DFT results

| compound | symmetry | case | experimental value | functional | remark | result |
|---|---|---|---|---|---|---|
| BiSb3SeTe5 | No. 8 | Li_i^0, supercell size: 30 atoms, reference: pure elements | - | DFT (PBE) | doubtful: it includes the strain energy of another functional's geometry | formation energy -0.54 eV |
| Ge3Si2 | Cm | - | - | DFT (r2SCAN) | - | lattice constant a 20.47 Å; lattice constant b 3.941 Å; lattice constant c 5.568 Å; β of the conventional cell 105.8 ° |
| β-tin | No. 141 | (110) slab, 8.2 Å slab | Sn (I41/amd): mean surface energy = 0.68 J/m² (at the melting point) | DFT-LDA | doubtful: it includes the strain energy of another functional's geometry | surface energy 0.74 J/m² |
| Li2TaNbO6 | R3 | - | - | GW (G0W0@PBE) | - | calculated band gap 5.05 eV |
| WSiC2 | P63mc | (10-10) surface, 10.8 Å film | - | DFT (PBE) | - | surface energy 1.52 J/m² |
| chromium diantimonide | No. 58 | (010) slab, 10.1 Å slab | - | DFT-LDA | - | magnetic moment 1.03 μB per atom |
| SnGe2Se2Te | No. 156 | P_Se (6-fold site), 12.5% P doping | - | DFT (PBE) | - | calculated widest gap near the Fermi level 0.254 eV; calculated gap between filled and empty levels 0.000 eV |
| gallium phosphate | No. 82 | - | GaPO4 (P3121): band gap = 7.1 eV | HSE06@PBE | - | calculated widest gap near the Fermi level 6.547 eV; calculated gap between filled and empty levels 6.547 eV |
| Bi5SbTe9 | No. 8 | two-dimensional crystal, 1-layer | - | DFT-LDA | - | electron affinity 4.49 eV |
| CoNiAl2 | P21 | (001) surface, 13.7 Å film | - | DFT (r2SCAN) | doubtful: it includes the strain energy of another functional's geometry | surface energy 2.71 J/m² |
| orthorhombic zinc germanium nitride | No. 33 | (100) slab, 5.4 Å slab | - | DFT (PBEsol) | - | mean distance to the nearest neighbour 1.815 Å; distance between the film's outermost nuclei 3.896 Å; shortest distance between two atoms 1.780 Å |
| A15 niobium-tin | No. 223 | - | - | WC | doubtful: the average over energy may be far from the value at the Fermi level itself, and can even change the other way | density of states within about 0.4 eV of the Fermi level 1.196 states/eV per atom |
| Mo2W2SeSTe6 | No. 8 | - | - | SCAN | - | electron effective mass 0.63 electron masses |
| ordered MoS1.5Se0.5 | No. 6 | - | - | r2SCAN+D3(BJ) | doubtful | electron effective mass 0.68 electron masses |
| ilmenite-type nickel titanate | - | (0001) slab, 18.1 Å slab | - | DFT (PBEsol) | not the ground state | mean distance to the nearest neighbour 1.888 Å; distance between the film's outermost nuclei 15.95 Å; shortest distance between two atoms 1.788 Å |
| β-cobalt | - | (111) slab, 16.0 Å slab | - | PW91 | - | magnetic moment 1.63 μB per atom |